Formula, Symmetry, System, Functional, Atomic volume [Å³/atom], experiment
Sr2HFCl2, P-4m2, -, TPSS, 19.8, -
BaAlGa2Si, I4mm, -, PET-MAD-S 1.6 (machine-learned potential), 22.2, -
Hf2Ga, I4/mcm, -, PBEsol, 19.1, volume 19.74 Å³/atom (diffraction)
Cd4SnSe5, I4/mmm, uniaxial [110] strain of -1%, PBEsol, 22.9, -